Calculated properties

1. rocksalt SrTe(110) surface, 4.7 Å thick: GGA-PBE E_vac − E_CBM 2.1 eV [expt.: SrTe (Fm-3m): electron affinity 2.4 eV (temperature dependence of conductivity and thermionic emission)]
2. Ge: LDA density of states within about 0.4 eV of the Fermi energy 0.038 states/eV per atom
3. chromium telluride CrTe [Fm-3m, #225], (001) surface, 8.6 Å thick: BLYP net magnetization 2.0 μB/atom
4. Cs2AgYBr6 [Fm-3m], neutral Cs interstitial, 30-atom cell: GGA-PBEsol maximum change in position of a host atom 0.666 angstrom
5. rocksalt CaS: AM05 volume 23 Å³ per atom [expt.: volume 23.03 Å³/atom (diffraction)]
6. sodium silver bismuth oxide NaAgBi₂O₆ [R3, #146]: SevenNet-l3i5 (machine-learned potential) B_0 60 GPa
7. WRuO4 [Cmmm], (100) surface, 13.5 Å film: GGA-PBEsol theoretical bandgap 0.0 eV
8. cobalt nickel silicide CoNiSi₂ [Pmc2₁, #26], (010) surface, 11.6 Å thick: r²SCAN theoretical bandgap 0.0 eV
9. AlBNSb(11-20) surface [P3m1, #156], 3.4 Å thick: r²SCAN+rVV10 E_vac − E_CBM 3.1 eV
10. SnGe [P-6m2]: PET-OMAD-S (machine-learned potential) volume 29 Å³ per atom
11. titanium selenide TiSe [Pnma, #62], (001) surface, 12.3 Å thick: GGA-PBE density of states within about 0.2 eV of the Fermi energy 1.112 states/eV per atom
12. sodium iron arsenide NaFeAs [P4/nmm, #129], (100) surface, 7.7 Å thick: WC (remark: doubtful) theoretical bandgap 0.0 eV